{"formula": "monoclinic F5KMo2O4", "sg": "#11", "xc": "HSE06+D3", "calculated smallest direct gap [eV]": 5.39, "calculated Eg (with SOC) [eV]": 4.48, "volumetric mass density [g/cm³]": 3.75, "E_hull (compound itself excluded from the hull) [meV per atom]": 3}
{"formula": "K3Zn2TaTe6", "sg": "I4/mcm", "xc": "HSE06", "calculated smallest direct gap [eV]": 1.50}
{"formula": "LiMgBeInTe4", "sg": "I-4", "xc": "HSE06", "calculated smallest direct gap [eV]": 2.76, "calculated Eg (with SOC) [eV]": 2.23}
{"formula": "WSeS", "sg": "R3m", "xc": "HSE06", "calculated smallest direct gap [eV]": 2.23, "experiment": "WSeS (alloy, P63/mmc): optical gap = 1.77 eV (1 layer, micro-photoluminescence peak)"}
{"formula": "triclinic AlGaSe3TeZn", "sg": "#1", "xc": "HSE06", "calculated smallest direct gap [eV]": 2.62, "calculated Eg (with SOC) [eV]": 2.49}
{"formula": "Rb13LiAg7Tb7Cl42", "sg": "R3", "xc": "HSE06", "remark": "4f levels left out", "calculated smallest direct gap [eV]": 5.25}
{"formula": "triclinic barium hexatitanate", "sg": "#2", "xc": "HSE06", "calculated smallest direct gap [eV]": 4.34}
{"formula": "rhombohedral manganese scandium titanium oxide (MnScTi2O6)", "sg": "#146", "xc": "r2SCAN", "calculated smallest direct gap [eV]": 0.15}
{"formula": "rhombohedral sodium thallium strontium oxide (NaTlSr3O4)", "sg": "#166", "xc": "HSE06", "calculated smallest direct gap [eV]": 2.92, "calculated Eg (with SOC) [eV]": 2.75}
{"formula": "hexagonal lithium iron(III) oxide", "sg": "#186", "xc": "HSE06", "calculated smallest direct gap [eV]": 2.85, "volumetric mass density [g/cm³]": 4.14, "E_hull (compound itself excluded from the hull) [meV per atom]": 56, "experiment": "LiFeO2 (cubic, Fm-3m): density = 4.368 g/cm³ (single crystal)"}
{"formula": "tetragonal rubidium copper hafnium telluride (Rb2Cu2HfTe4)", "sg": "#132", "xc": "HSE06", "calculated smallest direct gap [eV]": 2.32}
{"formula": "cubic BaNaO6SbSn", "sg": "#216", "xc": "HSE06", "calculated smallest direct gap [eV]": 1.86, "volumetric mass density [g/cm³]": 6.35, "E_hull (compound itself excluded from the hull) [meV per atom]": 79}